When Sr2PbO4 (I4/mmm, tetragonal) is calculated with DFT-HSE06, the calculated direct band gap is 3.291 eV. Experiment gives Sr2PbO4 (orthorhombic Pbam) a band gap of 1.75 eV (powder, 300 K, UV-Vis diffuse reflectance).
When Cd6S2SeTe3 (Cm, monoclinic) is calculated with GW (G₀W₀@r2SCAN), the calculated direct band gap is 1.282 eV.
We ran HSE06+D3(BJ) on P4Se2S3 (C2/c, monoclinic) (lattice fixed to that of As4Se2S3) and found that its calculated direct band gap is 1.612 eV and its median photon energy of the optical transitions is 5.372 eV.
When GaAlBSb3 (Cm, monoclinic) is calculated with GW (G₀W₀@r2SCAN), the calculated direct band gap is 1.072 eV.
We ran evGW@r2SCAN on pyrite-type GeN2 (Pa-3) (-3% uniaxial strain along [111]) and found that its calculated direct band gap is 5.215 eV and its median photon energy of the optical transitions is 10.83 eV.
We ran DFT-HSE06 on ordered Hg0.25Zn0.75S (P3m1, trigonal) and found that its calculated direct band gap is 1.884 eV and its harmonic average of the effective mass of holes over crystal directions is 0.532 m0.
We ran rVV10 on C4H16B5NO11 (P1, triclinic) (+1.5% isotropic strain within the (001) plane) (remark: doubtful: the cell isn't fully relaxed) and found that its calculated direct band gap is 5.161 eV.
When ordered Mg0.5Zn0.5O (Cm, monoclinic) (+1.6% isotropic strain within the (001) plane) is calculated with r2SCAN+rVV10, the calculated direct band gap is 2.303 eV. As measured, Mg0.5Zn0.5O (alloy, P63mc) has a band gap of 4.5 eV (film).
When Sc3In3WO12 (R3, rhombohedral) is calculated with DFT-HSE06, the calculated direct band gap is 4.572 eV.
We ran DFT-HSE06 on Ga6NP4As (P3m1) (at 10 GPa) (remark: doubtful: the run may have ended in a false, metastable or unconverged electronic or spin state) and found that its calculated direct band gap is 0.212 eV.
When BeSe (P63/mmc) (at 2 GPa) is calculated with DFT (LDA), the calculated direct band gap is 2.459 eV. When BeSe (zincblende, F-43m) at ambient pressure is measured, the smallest direct gap is 5.5 eV (direct gap at zone centre).
We ran evGW@r2SCAN on La2Zr2SiO9 (C2/m, monoclinic) and found that its calculated direct band gap is 6.795 eV.
We ran r2SCAN+D4 on C20H13Br2P (P-1, triclinic) and found that its calculated direct band gap is 3.178 eV.
We ran HSE06+D3 on C2H4FNS (P-1, triclinic) and found that its calculated direct band gap is 4.225 eV.
When Fr2PtF6 (Fm-3m, cubic) is calculated with DFT-HSE06, the calculated direct band gap is 5.087 eV and the median photon energy of the optical transitions is 13.82 eV.
When Li3NbS3Se (R3m) is calculated with DFT-PBEsol, the calculated direct band gap is 2.908 eV.
We ran HSE06+D3 on C11H12FIN4O3 (P1) and found that its calculated direct band gap is 4.135 eV and its harmonic average of the effective mass of holes over crystal directions is 2.507 m0.
When Sr3Ga3Si2SbO14 (P321, trigonal) (lattice fixed to that of Ba3Ga3Si2SbO14) is calculated with r2SCAN0, the calculated direct band gap is 6.217 eV and the median photon energy of the optical transitions is 13.36 eV.
We ran DFT-r2SCAN on Hf2Ni2AlAs (I-42d, tetragonal) (uniaxially strained by +1% along [001]) and found that its calculated direct band gap is 0.693 eV.
When C4H5N3O2 (P1, triclinic) (P = 4 GPa) is calculated with HSE06+D3, the calculated direct band gap is 2.991 eV and the harmonic average of the effective mass of holes over crystal directions is 1.305 m0.
When TaS2H (R3m, rhombohedral) is calculated with DFT-PBEsol, the calculated direct band gap is 2.008 eV.
When Cs2CeBr6 (P-3m1, trigonal) is calculated with DFT-r2SCAN, the calculated direct band gap is 1.372 eV.
When CO2 (P42/mnm, tetragonal) (P = 2 GPa) is calculated with HSE06+D3, the calculated direct band gap is 9.040 eV.
We ran AM05 on ordered AlP0.5Sb0.5 (P3m1, trigonal) and found that its calculated direct band gap is 0.309 eV.
When ZrWMo2S8 (P-6m2, hexagonal) is calculated with GFN1-xTB (tight binding) (remark: doubtful: it relaxed to a cell whose proportions differ from the given one's by over 8%), the calculated direct band gap is 0.603 eV.
We ran WC on Sr3HfTiO7 (I4mm) (+2.25% biaxial strain in the (110) plane) and found that its calculated direct band gap is 2.026 eV.
When AsCl3 (R-3, rhombohedral) (P = 6 GPa) is calculated with evGW0@r2SCAN, the calculated direct band gap is 5.380 eV.
When Kr (P63/mmc) is calculated with HSE06+D3, the calculated direct band gap is 8.639 eV. In experiments on Kr (solid, Fm-3m), the band gap is 11.61 eV.
When InGa6As7 (R3m) (-1.6% biaxial strain in the (0001) plane) is calculated with DFT-PBEsol (remark: doubtful: the gap is so narrow that the bands may be crossed or inverted), the calculated direct band gap is 0.019 eV.
We ran DFT (LDA) on Mg6TiO8 (Fm-3m, cubic) and found that its calculated direct band gap is 3.727 eV.
We ran DD-r2SCANH on C12H8AgN5O3 (C2, monoclinic) and found that its calculated direct band gap is 4.974 eV.
When ScAlN2 (Pca21) is calculated with PBE0, the calculated direct band gap is 3.771 eV.